First-principles data

GGA-PBEsol predicts that LaAl2GaO6 (R3) has a formation energy of -2.81 eV per atom. GGA-PBE predicts that PbZnSSe (P3m1) has a formation energy of -0.48 eV per atom. rSCAN gives beta-trisilicon tetranitride (P63/m) (remark: doubtful: it includes the strain energy of another functional's geometry) a formation energy of -1.34 eV per atom. In the lab, it shows a formation enthalpy of -1.226 eV/atom (powder, 298.15 K, fluorine combustion calorimetry). revTPSS predicts that Cd3SeTe2 (Cm) (ordering with Cm symmetry, 39% of pairs unlike) (remark: doubtful: it includes the strain energy of another functional's geometry) has a formation energy of -0.41 eV per atom. LDA gives Fe3HgC (Pm-3m) (remark: doubtful) a formation energy of 0.09 eV per atom. GGA-PBEsol predicts that SnPb4Ge5 (I-4) has a formation energy of 0.24 eV per atom. MACE-MPA-0 (machine-learned potential) predicts that CdFe4P4S (I4/mmm) has a formation energy of 0.10 eV per atom. PBE+U gives YW2CoO8 (P2) a formation energy of -2.44 eV per atom. r²SCAN+rVV10 gives Pb4C3Ge (P3m1) (remark: doubtful: it includes the strain energy of another functional's geometry) a formation energy of 1.24 eV per atom. GGA-PBE gives Pb5Cl2Br8 (P4/n) a formation energy of -1.08 eV per atom. GGA-PBE predicts that NaLaTi2O6 (sodium lanthanum titanate) (I-42m) has a formation energy of -3.01 eV per atom. LDA predicts that Ag6AlAs (Pmm2) has a formation energy of -0.02 eV per atom. GGA-PBE predicts that In3AlP2N2 (Ima2) has a formation energy of -0.12 eV per atom. optB88-vdW predicts that SnSi2Ge3 (Imm2) has a formation energy of 0.06 eV per atom. r²SCAN gives Ta2VCN2 (Pm) a formation energy of -0.91 eV per atom. PET-MAD-S 1.6 (machine-learned potential) predicts that ZrPdSi2 (Pmc21) has a formation energy of -0.51 eV per atom. GGA-PBEsol predicts that Co3Au3O8 (R32) has a formation energy of -0.41 eV per atom. LDA gives a two-dimensional crystal of InS (indium(II) sulfide) (remark: doubtful: it includes the strain energy of another functional's geometry) a formation energy of -0.54 eV per atom. r²SCAN gives Ba2NiWS6 (Fm-3m) (remark: doubtful: it includes the strain energy of another functional's geometry) a formation energy of -1.14 eV per atom. LDA predicts that LaYAl2O6 (R32) has a formation energy of -3.77 eV per atom. r²SCAN predicts that PtBi (platinum monobismuthide) (Pm-3m) (remark: doubtful: it includes the strain energy of another functional's geometry) has a formation energy of 0.02 eV per atom. GGA-PBEsol predicts that HfZr2TiS8 (R3m) has a formation energy of -1.28 eV per atom. GGA-PBE gives Hf2PtNiSi4 (Pm) (remark: doubtful: it includes the strain energy of another functional's geometry) a formation energy of -0.49 eV per atom. GGA-PBE gives Co3PdGeSi3 (Pm) (remark: doubtful: it includes the strain energy of another functional's geometry) a formation energy of -0.42 eV per atom.